Calculated properties

Q: What does r²SCANh give for Y7ScNb8O32 in C2?
A: The formation energy from the elements is -3.46 eV atom⁻¹.

Q: What does DFT (PBEsol) give for Y2In in P63/mmc?
A: The bulk modulus K is 59 GPa.

Q: What does DFT (PBEsol) give for Nb5TiC6 in C2/m?
A: The theoretical density is 7.46 g/cm3, the E_hull (compound itself excluded from the hull) is 2 meV per atom and the DOS at the Fermi level is 0.36 per eV per atom.

Task: estimate the HSE06 hybrid DFT result for As16S17 in P2.
Answer: net spin moment 0.00 Bohr magnetons per atom

Q: What does r2SCAN meta-GGA give for In2Ti5Sb in I4/mmm?
A: The theoretical density is 6.70 g/cm3, the E_hull (compound itself excluded from the hull) is 8 meV per atom, the crystal binding energy relative to isolated atoms is 4.19 eV atom⁻¹ and the DOS at the Fermi level is 0.80 per eV per atom.

Task: estimate the r²SCAN+rVV10 result for F_i in Ge2SbTe4 in C2/m.
Answer: volume occupied by a single inserted F atom 41.1 Å³ and difference in total cell magnetic moment (with minus without one interstitial F atom) 0.00 Bohr magnetons

Q: What does HSE06 hybrid DFT give for TiAl48Ge11O96 in C2/m?
A: The computed band gap E_g is 4.67 eV.

Q: What does r2SCAN meta-GGA give for TiW3 in Immm?
A: The bulk modulus K is 256 GPa.

Q: What does r2SCAN meta-GGA give for Hf3Te4 in P6_3/m?
A: The rigidity modulus is 31 GPa and the modulus of elasticity is 79 GPa.

Q: What does TDDFT on the F centre (PBE0, in an embedded cluster) give for rorisite (CaClF)?
A: The band-averaged optical absorption energy of the F centre calculated with TD-DFT is 3.02 eV, the TDDFT transition energy of the lowest F-center sub-band is 2.836 eV and the TD-DFT splitting of the F-centre absorption band is 0.56 eV.

Task: estimate the the study of a defect (r²SCAN+rVV10, along one configuration coordinate) result for Zn_In in In2Se5 in C2/m.
Answer: defect luminescence FWHM at 300 K 0.27 eV and Huang-Rhys factor of the defect 9.5

Q: What does HSE06 hybrid DFT give for WCa3O6 in P2_1/c?
A: The computed smallest direct gap is 4.91 eV.

Q: What does r2SCAN meta-GGA give for neutral V_Al in Al2Cu5Pt in Pbam?
A: The M_tot(with vacancy) − M_tot(pristine) is 0.00 Bohr magnetons.

Q: What does r²SCAN+rVV10 give for HoAgSeS in P3m1?
A: The theoretical density is 6.57 g/cm3 and the E_hull (compound itself excluded from the hull) is 41 meV per atom.

Task: estimate the PBE0 result for U2CaSrO8 in R-3m.
Answer: cell volume per atom 13.1 A^3/atom

Task: estimate the r2SCAN meta-GGA result for Sc3AsS (013) in Pnma (remark: on (013), with the saddle 1.12 eV below the gas).
Answer: activation barrier E_a for dissociative adsorption of H2O(g) calculated with the r2SCAN functional 0.00 eV

Task: estimate the band alignment (HSE06, as a correction to r²SCAN) result for Nb2BaO6 (011) in C222_1 (remark: from the mean of two faces 0.9 eV apart; about 1.0 eV less on a face of like energy).
Answer: HSE06 valence band offset (hole barrier) from cubic SiC 1.09 eV and lower of the HSE06 electron and hole injection barriers from cubic SiC at the lowest-energy surface 1.09 eV

Q: What does r2SCAN meta-GGA give for In2Ba3O5Cl2 in I4/mmm?
A: The bulk modulus K is 73 GPa.

Task: estimate the r²SCAN+rVV10 result for NpAsTe in P2_1/m.
Answer: formation energy from the elements -1.14 eV atom⁻¹

Q: What does QSGW with the vertex give for Mg4Bi2O9 in P-3c1?
A: The vertex-corrected QSGW band gap is 4.41 eV and the vertex-corrected QSGW direct band gap is 4.41 eV.

Q: What does r2SCAN meta-GGA give for Co2Fe15Sm2 (11-2) in Cm?
A: The surface energy γ is 2.00 J/m².

Task: estimate the r²SCAN+rVV10 result for K2PtC4N4 in Pccn.
Answer: bulk modulus K 19 GPa

Task: estimate the r²SCANh result for MgFe2Ti2SnP6O24 in R3.
Answer: E_g (r2SCANh) 2.25 eV and offset of the lowest direct bandgap above the fundamental bandgap with the r2SCANh hybrid functional 0.03 eV

Q: What does r2SCAN meta-GGA give for ZnMn3N antiperovskite?
A: The cell volume per atom is 12.2 A^3/atom.
Experimentally, it has a volume of 11.88 Å³/atom (diffraction).